* TiSnSSe₃, freestanding sheet: r²SCAN cell parameter a 3.648 Å, b 6.508 Å, mean nearest-neighbour (NN) spacing 2.557 Å, thickness t measured between outermost atomic centres 3.120 Å
* monoclinic C₁₅H₇Cl₂N₄O₂ in P2₁/c, under an applied pressure of 1 GPa: r2SCAN+D3(BJ) cell parameter a 6.471 Å, b 9.961 Å, c 20.49 Å, mass density 1.785 g/cm3, mean nearest-neighbour (NN) spacing 1.216 Å, minimum distance from O to its nearest neighbors 1.233 Å; vs measured: C15H7Cl2N4O2 (P21/c): a = 6.872 Å (single crystal, 293 K, single-crystal X-ray diffraction, on the paper's own axes)
* monoclinic Ta₂NiAs in P2₁/m: r²SCAN cell parameter a 5.121 Å, b 3.581 Å, c 7.052 Å, mass density 13.54 g/cm3, mean nearest-neighbour (NN) spacing 2.435 Å, lattice angle β of the conventional cell 109.9 °
* ZrPtS4 in P2/m, +1% uniaxial strain along [001]: r2SCAN+D3(BJ) cell parameter a 5.758 Å, b 3.611 Å, c 5.986 Å, mass density 5.533 g/cm3, mean nearest-neighbour (NN) spacing 2.447 Å, minimum distance from Pt to its nearest neighbors 2.417 Å
* monoclinic NpSi₂ in C2/c, (001) plane strained biaxially by +4.5%: GGA-PBEsol cell parameter a 5.734 Å, b 5.728 Å, c 7.345 Å, mass density 8.738 g/cm3, mean nearest-neighbour (NN) spacing 2.535 Å, minimum distance from Np to its nearest neighbors 3.019 Å; vs measured: unstrained NpSi2 (tetragonal, C_c (ThSi2 type), I41/amd): density 9.03 g/cm³ (calculated from lattice constants, X-ray)
* monoclinic C₂HgN₂Se₂ in P2₁/c: HSE06+D3 cell parameter a 6.115 Å, b 4.318 Å, c 12.00 Å, mass density 4.306 g/cm3, mean nearest-neighbour (NN) spacing 1.540 Å, lattice angle β of the conventional cell 92.17 °
* TaMoS₂Se₂, freestanding sheet: r²SCAN cell parameter a 3.342 Å, b 5.798 Å, mean nearest-neighbour (NN) spacing 2.471 Å, thickness t measured between outermost atomic centres 3.208 Å, minimum distance from Mo to its nearest neighbors 2.432 Å, longest center-to-vertex distance in the Mo coordination polyhedron 2.550 Å
* triclinic V₂AgO₆ in P-1, under an applied pressure of 2 GPa: GGA-PBEsol cell parameter a 3.584 Å, b 4.956 Å, c 6.558 Å, mass density 5.046 g/cm3, mean nearest-neighbour (NN) spacing 1.769 Å, minimum distance from O to its nearest neighbors 1.672 Å
* trigonal SrSiV₂O₈ in P-3m1: r²SCAN (remark: doubtful: the cell's symmetry or starting geometry may have kept it from a lower structure) cell parameter a 5.296 Å
* orthorhombic Al₂STe₂ in Imm2: HSE cell parameter a 4.142 Å, b 12.03 Å, c 5.957 Å, mass density 3.818 g/cm3, mean nearest-neighbour (NN) spacing 2.375 Å
* monoclinic Sc₆BC in P2/m, (001) plane strained biaxially by -1.6%: r²SCAN cell parameter a 5.976 Å, b 3.201 Å, c 8.506 Å, mass density 3.019 g/cm3, mean nearest-neighbour (NN) spacing 2.509 Å, minimum distance from B to its nearest neighbors 2.370 Å
* Ni2In3 in P-3m1, -0.75% uniaxial strain along [11-20]: r²SCAN cell parameter a 4.380 Å, c 5.323 Å, mass density 8.718 g/cm3, mean nearest-neighbour (NN) spacing 2.632 Å, minimum distance from Ni to its nearest neighbors 2.629 Å, longest center-to-vertex distance in the Ni coordination polyhedron 2.962 Å; vs measured: unstrained Ni2In3 (P-3m1): a = 4.39 Å (experimental value quoted from a crystallographic compilation)
* trigonal SiGe₃ in P3m1: r²SCAN cell parameter a 3.956 Å, c 13.00 Å, mass density 4.636 g/cm3, mean nearest-neighbour (NN) spacing 2.420 Å, minimum distance from Si to its nearest neighbors 2.398 Å, longest center-to-vertex distance in the Si coordination polyhedron 2.423 Å
* monoclinic Zr₆C₃N in C2: r²SCAN cell parameter a 5.722 Å, b 10.00 Å, c 5.720 Å, mass density 6.405 g/cm3, mean nearest-neighbour (NN) spacing 2.275 Å, lattice angle β of the conventional cell 108.9 °
* orthorhombic MgCd₃Se₂Te₂ in Cmmm: r²SCAN cell parameter a 8.298 Å, b 11.71 Å, c 4.159 Å, mass density 6.366 g/cm3, mean nearest-neighbour (NN) spacing 2.866 Å
* triclinic ZnInGaSe₃Te in P1, -2.4% uniaxial deformation along [100]: HSE cell parameter a 5.747 Å, b 5.919 Å, c 6.930 Å, mass density 5.267 g/cm3, mean nearest-neighbour (NN) spacing 2.487 Å, minimum distance from Se to its nearest neighbors 2.426 Å
* rhombohedral MgTi₂TaO₆ in R3: r²SCAN cell parameter a 5.162 Å, c 13.82 Å, mass density 6.198 g/cm3, mean nearest-neighbour (NN) spacing 2.011 Å, minimum distance from O to its nearest neighbors 1.975 Å, longest center-to-vertex distance in the O coordination polyhedron 2.141 Å
* tetragonal ScMnAsO in P4/nmm, ferromagnetic alignment: GGA-PBEsol cell parameter a 3.672 Å, c 8.132 Å, mass density 5.780 g/cm3, mean nearest-neighbour (NN) spacing 2.225 Å
* cubic Ba₂FePtO₆ in Fm-3m: r²SCAN cell parameter a 8.050 Å, mass density 7.913 g/cm3, mean nearest-neighbour (NN) spacing 2.177 Å, minimum distance from O to its nearest neighbors 2.008 Å, longest center-to-vertex distance in the O coordination polyhedron 2.017 Å
* orthorhombic V₂Cr₂Al₅ in Immm, (001) plane strained biaxially by -1%: GGA-PBEsol cell parameter a 3.657 Å, b 8.032 Å, c 8.325 Å, mass density 4.629 g/cm3, mean nearest-neighbour (NN) spacing 2.573 Å, minimum distance from V to its nearest neighbors 2.430 Å
* orthorhombic Cu₂CdSiS₄ in Pmn2₁: HSE cell parameter a 7.640 Å, b 6.501 Å, c 6.267 Å, mass density 4.223 g/cm3, mean nearest-neighbour (NN) spacing 2.232 Å, minimum distance from S to its nearest neighbors 2.135 Å; vs measured: a = 7.609, b = 6.481, c = 6.249 Å (single crystal, 296 K, single-crystal XRD, on the paper's own axes), density 4.27 g/cm³ (orthorhombic, X-ray density)
* MoSn3Se8 in P3m1: r2SCAN+rVV10 cell parameter a 3.730 Å, c 24.93 Å, mass density 5.989 g/cm3, mean nearest-neighbour (NN) spacing 2.670 Å
* In5Ga3As5Sb3 in R3m: r²SCAN cell parameter a 4.325 Å, c 85.37 Å, mass density 5.486 g/cm3, mean nearest-neighbour (NN) spacing 2.611 Å
* cubic CrRh₂S₄ in Fd-3m: GGA-PBEsol cell parameter a 9.758 Å, mass density 5.520 g/cm3, mean nearest-neighbour (NN) spacing 2.285 Å
* orthorhombic Co₂PtNi in Amm2, (100) plane strained biaxially by -4.5%: GGA-PBEsol cell parameter a 4.233 Å, b 4.915 Å, c 8.459 Å, mass density 14.02 g/cm3, mean nearest-neighbour (NN) spacing 2.399 Å, minimum distance from Ni to its nearest neighbors 2.395 Å
* ZrTi7Au2Ag2 in I4mm, +1.5% biaxial strain in the (001) plane: r²SCAN cell parameter a 4.336 Å, c 22.63 Å, mass density 8.086 g/cm3, mean nearest-neighbour (NN) spacing 2.837 Å, minimum distance from Zr to its nearest neighbors 2.934 Å, longest center-to-vertex distance in the Zr coordination polyhedron 3.068 Å
* monoclinic ZnWO₄, under an applied pressure of 20 GPa: HSE cell parameter a 4.544 Å, b 5.521 Å, c 4.804 Å, mass density 8.633 g/cm3, mean nearest-neighbour (NN) spacing 1.840 Å, minimum distance from Zn to its nearest neighbors 1.964 Å; vs measured: ZnWO4 (monoclinic wolframite, P2/c): a = 4.684, b = 5.71, c = 4.922 Å (powder, diffraction, on the paper's own axes); ZnWO4 (wolframite, P2/c) at ambient pressure: density 7.872 g/cm³ (298 K, X-ray diffraction)
* NbMoSe4 in R3m, at 2 GPa: r2SCAN+D3(BJ) cell parameter a 3.360 Å, c 74.56 Å, mass density 6.897 g/cm3, mean nearest-neighbour (NN) spacing 2.551 Å, minimum distance from Se to its nearest neighbors 2.532 Å, longest center-to-vertex distance in the Se coordination polyhedron 2.574 Å
* orthorhombic La₂Mn₂O₅ in Pbam: r²SCAN cell parameter a 5.422 Å, b 10.76 Å, c 3.963 Å, mass density 6.716 g/cm3, mean nearest-neighbour (NN) spacing 2.083 Å, minimum distance from O to its nearest neighbors 1.961 Å
* MnIrZn4 in C2/m, +1% uniaxial strain along [100]: r²SCAN cell parameter a 9.110 Å, b 4.226 Å, c 5.347 Å, mass density 10.22 g/cm3, mean nearest-neighbour (NN) spacing 2.501 Å, minimum distance from Mn to its nearest neighbors 2.674 Å
* chalcopyrite AgAlTe₂, under an applied pressure of 4.5 GPa: HSE cell parameter a 6.220 Å, c 11.74 Å, mass density 5.705 g/cm3, mean nearest-neighbour (NN) spacing 2.608 Å, minimum distance from Al to its nearest neighbors 2.571 Å, longest center-to-vertex distance in the Al coordination polyhedron 2.571 Å; vs measured: AgAlTe2 (chalcopyrite, I-42d) at ambient pressure: a = 6.309, c = 11.85 Å (298 K)
* triclinic C₂H₅N₁₁O₂ in P-1, under an applied pressure of 4.5 GPa: HSE06+D3 cell parameter a 6.670 Å, b 6.947 Å, c 8.360 Å, mass density 2.027 g/cm3, mean nearest-neighbour (NN) spacing 1.187 Å, minimum distance from N to its nearest neighbors 1.026 Å; vs measured: C2H5N11O2 (P-1): a = 7.108, b = 7.304, c = 8.78 Å (single crystal, 153 K, single-crystal X-ray diffraction, on the paper's own axes)